{"compound": "TiAuIn", "space_group": "F-43m, No. 216", "system": "+3% biaxial strain in the (001) plane", "method": "HSE", "theoretical electronic band gap [eV]": 0.6}
{"compound": "cubic perovskite SrFeO3", "space_group": "Pm-3m", "system": "+4.5% uniaxial strain along [001]", "method": "HSE", "theoretical electronic band gap [eV]": 0.0, "experiment": "SrFeO3 (Pm-3m): band gap = 0.0 eV (film, ellipsometry)"}
{"compound": "BaAgSbSe3", "space_group": "P2_1/m, No. 11", "method": "r2SCAN0", "theoretical electronic band gap [eV]": 2.1}
{"compound": "K2HgSnTe4", "space_group": "I-42m", "system": "on the lattice of Rb2HgSnTe4", "method": "HSE06@PBE", "theoretical electronic band gap [eV]": 1.1}
{"compound": "antifluorite Li2O", "system": "+1.5% uniaxial strain along [111]", "method": "GGA-PBEsol", "theoretical electronic band gap [eV]": 4.8, "experiment": "unstrained Li2O (Fm-3m): band gap = 8.0 eV"}
{"compound": "Bi2Se2Te", "space_group": "C2/m", "method": "r2SCAN0+SOC", "theoretical electronic band gap [eV]": 0.9, "experiment": "Bi2Se2Te (alloy, R-3m): band gap = 0.25 eV (ARPES at 10-80 K)"}
{"compound": "RuGe2", "space_group": "C2/m, No. 12", "system": "+1% uniaxial strain along [100], other dimensions held", "method": "HSE", "remark": "doubtful", "theoretical electronic band gap [eV]": 0.3}
{"compound": "CsRbBr2F2", "space_group": "I4mm, No. 107", "system": "at 1 GPa", "method": "B3LYP+SOC", "theoretical electronic band gap [eV]": 3.8}
{"compound": "MgI2", "space_group": "R-3m", "method": "HSE06+D3(BJ)", "theoretical electronic band gap [eV]": 4.2}
{"compound": "CsKRb2Mg4Bi4", "space_group": "I4mm, No. 107", "method": "RS-DDH", "theoretical electronic band gap [eV]": 1.0}
{"compound": "CaZn3SSe3", "space_group": "P3m1, No. 156", "method": "DD-RSH-CAM", "theoretical electronic band gap [eV]": 3.1}
{"compound": "HfNAt", "space_group": "Pmmn, No. 59", "method": "r2SCAN+D3(BJ)", "theoretical electronic band gap [eV]": 1.5}
{"compound": "ordered AlP0.6As0.4", "space_group": "I-4m2, No. 119", "method": "TASK", "theoretical electronic band gap [eV]": 2.3}
{"compound": "Au2In2BiSb", "space_group": "P-4m2", "system": "+2% biaxial strain in the (001) plane", "method": "HSE", "theoretical electronic band gap [eV]": 0.0}
{"compound": "omega-phase Ti", "system": "+1.5% uniaxial strain along [0001]", "method": "HSE", "theoretical electronic band gap [eV]": 0.0, "experiment": "unstrained Ti (P63/mmc): band gap = 0 eV (a metal, no gap)"}
{"compound": "Sc3Ru2Rh", "space_group": "P-3m1", "method": "DFT-LDA", "theoretical electronic band gap [eV]": 0.0}